Simulation summary

GGA-PBE run on Ga₄NP₃ (space group P-4m2), neutral P vacancy (site 1 of 2), 32-atom cell, from the pure elements finished: formation energy = 2.8 eV
r2SCAN meta-GGA run on InGa₅P₃As₃ (space group P31m), (10-10)-oriented surface, 18.1 Å film finished: ionization potential = 5.2 eV
GGA-PBE run on Ga₂Al₂PN₃ (space group Fmm2), (110)-oriented surface, 11.9 Å film finished: theoretical smallest direct gap = 1.035 eV
PBE+D3(BJ) run on dibismuth tritelluride (Bi₂Te₃) (space group R-3m), neutral Bi vacancy, 35-atom cell (remark: doubtful: the moment doesn't fit the electron count, so bands are partly filled on this k-mesh) finished: net spin moment of the cell = 0.707 μB, largest spin moment on one atom = 0.076 μB
TPSS run on Li₂ClBr (space group P4/mmm), (110)-oriented surface, 10.7 Å film finished: theoretical band gap = 5.6 eV
GGA-PBE run on Hf₃Ti₂N₅ (space group C2/m), (100)-oriented surface, 18.2 Å film finished: theoretical band gap = 0.0 eV
GGA-PBEsol run on HfGeSi₄N₈ (space group Pm) finished: mean distance from Ge to its 4 nearest neighbours = 1.869 Å, mean distance from Hf to its 4 nearest neighbours = 1.985 Å
GGA-PBEsol run on SrCo₂Ge₂ (space group I4/mmm), (101)-oriented surface, 11.2 Å film finished: work function = 4.3 eV
PBE+D3(BJ) run on MoWS₄ (space group Cm), ultrathin sheet, 3 layers finished: hole mass (harmonic mean over directions) = 0.731 m_e
GGA-PBEsol run on Sn₃Se₂Te (space group P-3m1), Cl at the Te position, 1 in 4 (remark: doubtful) finished: lattice constant c = 10.57 Å
GGA-PBEsol run on Si₂CGe (space group R3m), (11-20)-oriented surface, 5.1 Å film finished: work function = 4.8 eV
PBEsol+D3(BJ) run on α-quartz silicon(IV) oxide (space group P3₂21), (0001)-oriented surface, 10.9 Å film finished: electron affinity = 4.5 eV [observed: SiO2 (phase not stated): electron affinity = 0.9 eV]
GGA-PBE run on NaLiCr₂O₄ (space group P-1), neutral interstitial N atom, 32-atom cell finished: net spin moment of the cell = 1 μB, largest spin moment on one atom = 2.301 μB
rev-vdW-DF2 run on α-tin(II) selenide (space group Pnma), ultrathin sheet, 2 layers finished: electron affinity = 3.7 eV [observed: SnSe (orthorhombic (GeS-type, Pnma)): electron affinity = 4.03 eV ((100) face, photoemission plus optical absorption)]
GGA-PBEsol run on SnSi₂Ge₃ (space group P3m1), neutral Si antisite on the Ge site (next to 1 Si and 3 Sn), 24-atom cell, from the pure elements finished: formation energy = 0.1 eV
DFT-LDA run on rutile vanadium(IV) oxide (space group P4₂/mnm), (001)-oriented surface, 6.8 Å film finished: work function = 4.7 eV [observed: VO2 (P21/c): work function = 4.81 eV]
GGA-PBE run on SnSi₄C₅ (space group P3m1), B at the C position (site 4 of 5), 1 in 15 finished: substitution energy = 1.6 eV
PBE+D3(BJ) run on HfSnS₂Se₂ (space group P3m1), neutral Sn vacancy, 24-atom cell finished: mean outward shift of the defect site's first shell of neighbours = -0.204 Å, largest shift of a host atom = 1.160 Å
GGA-PBE run on MnP-type platinum monogermanide (space group Pnma), (100)-oriented surface, 8.7 Å film finished: surface energy = 1.3 J/m2
HSE06@PBE run on Be3ZnSTeSe2 (space group Cm), (010) surface, 3.8 Å film finished: theoretical smallest direct gap = 2.980 eV
WC run on Hf₂ZrC₃ (space group P-3m1), (10-10)-oriented surface, 8.6 Å film finished: density of states within about 0.2 eV of the Fermi level = 0.637 states/eV per atom
GGA-PBE run on AlGa₃As₄ (space group Pm-3m), neutral Al antisite on the Ga site, 32-atom cell finished: density of states within about 0.4 eV of the Fermi level = 0.498 states/eV per atom
PET-OMat-S (machine-learned potential) run on Li₆Sb₂Se₅S (space group P1) finished: formation energy = -0.9 eV/atom
GGA-PBE run on ZrN (space group P63/mmc), (10-10) surface, 5.5 Å film finished: mean distance to the nearest neighbour = 2.206 Å, distance between the film's outermost nuclei = 4.064 Å, shortest distance between two atoms = 2.185 Å
GGA-PBE run on BaSrZn₂Ge₂ (space group P-6m2), neutral interstitial Ge, 24-atom cell, from the pure elements finished: formation energy = 1.2 eV
MACE-MPA-0 (machine-learned potential) run on Ga₄PSb₃ (space group Amm2) finished: formation energy = -0.2 eV/atom
PBE+D3(BJ) run on TiZrPTe₂ (space group R3m), ultrathin sheet, 1 layer finished: formation energy = -1.0 eV/atom
GGA-PBEsol run on D022 niobium trialuminide, Mn at the Nb position, 11.1% Mn finished: density of states within about 0.4 eV of the Fermi level = 0.180 states/eV per atom, spin polarisation near the Fermi level = 8.40 %, net spin moment of the cell = 1.828 μB, largest spin moment on one atom = 2.037 μB
revPBE run on VS₂O₈ (space group R3), F at the O position (site 8 of 8), 1 in 24 finished: net spin moment of the cell = 4 μB, largest spin moment on one atom = 1.674 μB
HSE06 hybrid DFT run on Al₆As₅P (space group P31m) finished: theoretical band gap = 2.5 eV
HSE06@PBE run on cubic barium difluoride, Pb at the Ba position, 1 in 8 finished: theoretical widest gap near the Fermi level = 7.348 eV, theoretical gap between filled and empty levels = 7.348 eV [observed: undoped BaF2 (Fm-3m): band gap = 10.5 eV]
optB88-vdW run on CrTiHfN₃ (space group Imm2) finished: theoretical band gap = 0.0 eV